First-principles data

1. HfNb3N4 (space group Imm2), (100) surface, 4.5 Å film: r2SCAN electronic density of states near the Fermi level (within about 0.2 eV) 0.616 states/eV per atom
2. Al8C3Si2Ge (space group Cm): SCAN electronic density of states near the Fermi level (within about 0.4 eV) 0.169 states/eV per atom
3. Al3GaP2Br2, sheet: SevenNet-l3i5 (machine-learned potential) formation energy -0.44 eV/atom
4. Co-Ir compound Co3Ir (space group Pm-3m): PBE (remark: doubtful) ΔH_mix from the Fm-3m end members Ir and Co 30.20 meV atom⁻¹
5. Li-Ca compound LiCa (space group P4/mmm): PBE (ρλ)_c 10.91 10⁻¹⁶ Ω m²
6. Ca2Mg3Si (space group R-3m), Sb substituting for Si, 1 in 4: revPBE electronic density of states near the Fermi level (within about 0.4 eV) 0.610 states/eV per atom
7. Mn6Ni16P7 (manganese nickel phosphide) (space group Fm-3m), Cl incorporated on the P sublattice (site 1 of 2), 1 in 7: LDA electronic density of states near the Fermi level (within about 0.4 eV) 0.549 states/eV per atom, spin polarization near EF -17.45 %, net magnetic moment of the simulation cell (spin only) 22.36 μB, largest local magnetic moment (spin contribution) 3.314 μB
8. SnSi2O6 (space group C2), P incorporated on the O sublattice (site 2 of 3), 1 in 24: PBEsol net magnetic moment of the simulation cell (spin only) 1 μB, largest local magnetic moment (spin contribution) 0.374 μB
9. InAlAsBi (space group Cm): r²SCAN+rVV10 Hill-averaged shear modulus GH 25.75 GPa, E_VRH 66.34 GPa, νH 0.288, polycrystalline longitudinal sound velocity 3.824 km/s, isotropic aggregate VS 2.086 km/s, Debye temperature ΘD from the average sound velocity 223.2 K
10. NbP (space group I41md), (110) surface, 5.9 Å film: TPSS work function φ 3.69 eV
11. FeCoPd (space group I4mm), (100) surface, 5.6 Å film: AM05 work function φ 4.29 eV
12. α-quartz SiO2 (space group P3221), (0001) surface, 9.2 Å film: HSE06@PBE theoretical bandgap energy 5.50 eV; vs measured: bulk SiO2 (quartz, P3121): band gap 9.0 eV (approximate)
13. hafnium silicate (space group F-43m), (1 1 0) surface plane, 8.7 Å film: PBE mean nearest-neighbour (NN) spacing 1.677 Å, extent of the slab's atomic coordinates along the surface normal 8.705 Å, separation of the closest pair of atoms 1.548 Å
14. Fe3Ni2 (space group R-3m): vdW-DF2 electronic density of states near the Fermi level (within about 0.2 eV) 1.008 states/eV per atom, spin polarization near EF -69.15 %, largest local magnetic moment (spin contribution) 2.623 μB; vs measured: Fe0.6Ni0.4 (alloy, Fm-3m): ordered moment 2.44 μB (polycrystal, for Fe, 298 K, disordered, neutron scattering)
15. ZnN4H8Br2 (space group C2/m), neutral N-on-Br antisite defect, 30-atom cell: r2SCAN (remark: doubtful) largest local magnetic moment (spin contribution) 1.242 μB
16. MnPtSb (space group F-43m), (110) surface, 6.6 Å film: r²SCAN+rVV10 largest local magnetic moment (spin contribution) 4.204 μB
17. Ge2PbC3 (space group P3m1), neutral C vacancy (site 2 of 3), 24-atom cell, from the pure elements: r2SCAN E_f -2.56 eV
18. rhombohedral lanthanum aluminate (space group R-3c): PBE0 theoretical bandgap energy 6.29 eV; vs measured: band gap 5.6 eV (perovskite)
19. ordered W0.25Mo0.75 (space group Cmmm), (0 1 0) surface plane, 8.9 Å film: LDA (remark: doubtful) electronic density of states near the Fermi level (within about 0.2 eV) 0.864 states/eV per atom
20. TiBr3 (space group R-3), sheet, 1 layer: PBE+D3(BJ) energy of cleavage 0.26 J m-2
21. Ge3N4 (space group I-43d), Bi substituting for Ge, 8.33% Bi: optB88-vdW (remark: doubtful) net magnetic moment of the simulation cell (spin only) 0.395 μB, largest local magnetic moment (spin contribution) 0.059 μB
22. B27 titanium monosilicide: AM05 electronic density of states near the Fermi level (within about 0.4 eV) 0.400 states/eV per atom
23. platinum disulfide (space group P-3m1), sheet, 2 layers: PBE+D3(BJ) effective mass of electrons 0.36 m0
24. w-BN (space group P63mc), (10-10) surface, 6.6 Å film: PBEsol γ_surf 0.35 J m-2
25. trigonal lithium niobate: PW91 V/N 10.9 Å³ per atom; vs measured: volume 10.62 Å³/atom (300 K, diffraction)
26. CdBiO2Cl (space group P2_1/m): PBE+D3(BJ) V/N 19.1 Å³ per atom; vs measured: volume 18.65 Å³/atom (293 K, diffraction)
27. Si2CGe (space group P3m1), neutral Ge-on-C antisite (site 2 of 2), 32-atom cell, from the pure elements: PET-OMAD-S (machine-learned potential) E_f 0.58 eV
28. Tb-Al compound TbAl4 (space group Imma), neutral Al vacancy (6-fold site), 30-atom cell, Al-rich: PBEsol E_f 1.60 eV
29. hexagonal cadmium sulfide, (10-10) surface plane, 14.3 Å film: r2SCAN VBM depth below vacuum 6.19 eV; vs measured: CdS (P63mc): ionisation energy 7.26 eV (photoemission)
30. Ga2InN3 (gallium indium nitride) (space group P-3m1): PBEsol V/N 10.5 Å³ per atom
31. Ni-Al compound Ni3Al4 (space group C2/m), (0 0 1) surface plane, 4.5 Å film: vdW-DF2 (remark: doubtful) electronic density of states near the Fermi level (within about 0.2 eV) 0.569 states/eV per atom
32. TaSiC2 (space group R3m): PBEsol electronic density of states near the Fermi level (within about 0.4 eV) 0.341 states/eV per atom